Calculations on ordered Zr₀.₅Ti₀.₅Ge (space group Pmmn, #59) with PET-OMAD-S (machine-learned potential) yield an enthalpy of formation of -0.61 eV atom⁻¹.

With DFT (r2SCAN), we obtain for Ba₃HfTi₂O₉ (space group Amm2, #38) (remark: doubtful) a mh* (harmonic average over directions) of 1.445 m0.

With DFT (PBE), we obtain for chalcopyrite AgGaS₂ (space group I-42d, #122) a volume per atom of 22.1 Å3/atom. Experiment gives AgGaS2 (I-42d) a volume of 21.30 Å³/atom (diffraction).

With DFT (r2SCAN), we obtain for cubic perovskite RbMgF3 (space group Pm-3m) a calculated minimum direct band gap of 8.507 eV.

With MACE-MPA-0 (machine-learned potential), we obtain for In₂GaAlS₆ (space group R3, #146) a Hill shear modulus of 24.79 GPa, a Young's modulus (Voigt–Reuss–Hill average) of 67.39 GPa, a C11 of 124.7 GPa, a C12 of 73.23 GPa, a C13 of 49.14 GPa and a C33 of 126.2 GPa.

With MACE-MPA-0 (machine-learned potential), we obtain for InAlPSb (space group P3m1, #156) (remark: without LO-TO splitting) an ω_max(Γ) of 398 cm^-1.

Calculations on Zn₂PCl (space group P-6m2, #187) with DFT-LDA (remark: without LO-TO splitting) yield an ω_max(Γ) of 267 cm^-1.

With r2SCAN+SOC, we obtain for YGa₂InN₄ (space group I-4m2, #119) (remark: doubtful: it includes the strain energy of another functional's geometry) an enthalpy of formation of -0.47 eV atom⁻¹.

Calculations on Sr2OsO2S2 (space group Imm2) with DFT (r2SCAN) (remark: doubtful: it includes the strain energy of another functional's geometry) yield an enthalpy of formation of -1.69 eV atom⁻¹.

With DFT-LDA, we obtain for In₄PAs₂Sb (space group Pm, #6) (uniaxially strained by -2% along [010]) a total energy per atom referenced to zero strain of 2.778 meV atom⁻¹ and a uniaxial stress (+ tensile, − compressive) of -1.568 GPa.

Calculations on beta-Sb₂Te₃ (space group C2/m, #12) with PBE+D3(BJ) yield a lattice parameter a of 15.15 Å, a unit-cell edge length b of 4.242 Å, a c-axis length of 9.630 Å, a D_calc of 6.745 g/cm^3, a mean nearest-neighbor separation of 2.895 Å and a β angle of the conventional unit cell of 94.66 degrees. Experiment gives Sb2Te3 (R-3m) a density of 6.49 g/cm³.

Calculations on MoGeSi (space group I4mm, #107) with AM05 (remark: doubtful: the average over energy may be far from the value at the Fermi level itself, and can even change the other way) yield a density of states within about 0.2 eV of the Fermi energy of 0.123 states/eV per atom.

Calculations on wurtzite InAs (space group P6₃mc, #186) (biaxial ε∥ = +1.5%, (0001) plane) with DFT (PBE) (remark: without LO-TO splitting) yield an ω_max(Γ) of 193 cm^-1. In the lab, InAs (P63mc) shows a highest zone-centre phonon of 217.2 cm⁻¹ (nanostructure, 78 K, Raman scattering).

Calculations on DyY (space group P-6m2, #187) (uniaxially strained by +0.8% along [0001]) with DFT-LDA yield a volume per atom of 29.0 Å3/atom.

With DFT (PBEsol), we obtain for WTaCuAl₅ (space group P4/mmm, #123) (remark: doubtful: it includes the strain energy of another functional's geometry) an enthalpy of formation of -0.15 eV atom⁻¹.

With DFT (PBEsol), we obtain for ordered Hf₀.₄Ti₀.₆N (space group R-3m, #166) (+2% equibiaxial strain in (0001), other strain components zero) a density of states within about 0.2 eV of the Fermi energy of 0.414 states/eV per atom.

Calculations on HfNbCN (space group R3m, #160) (at the lattice parameters of HfWCN) with DFT (PBEsol) yield a density of states within about 0.2 eV of the Fermi energy of 0.313 states/eV per atom and an average electron speed at the Fermi level of 7.081 10⁵ m/s.

With rSCAN, we obtain for face-centered cubic Ag (at p = 3 GPa) a volume per atom of 16.8 Å3/atom. When Ag (Fm-3m) at ambient pressure is measured, the volume is 16.87 Å³/atom (diffraction).

With DFT-LDA, we obtain for HgBr (space group I4/mmm, #139) (shear strain of +1.12% between the [110] and [001] directions) a mh* (harmonic average over directions) of 0.649 m0.

With DFT (PBE), we obtain for IrCoNi₂Si₄ (space group Pm, #6) (remark: doubtful: it includes the strain energy of another functional's geometry) an enthalpy of formation of -0.54 eV atom⁻¹.

With DFT (PBE), we obtain for SrMgFeH₆ (space group F-43m, #216) (remark: doubtful) a mh* (harmonic average over directions) of 7.788 m0.

With SevenNet-0 (machine-learned potential), we obtain for KVS₂ (space group R3m, #160) a bulk modulus B0 of 51 GPa.

With DFT-LDA, we obtain for YLuO₃ (space group R-3c, #167) an average electron effective mass of 0.48 m0.

Calculations on Ga₂AlAs₂Sb (space group Cm, #8) with GW (G₀W₀@PBE) yield a calculated minimum direct band gap of 1.073 eV.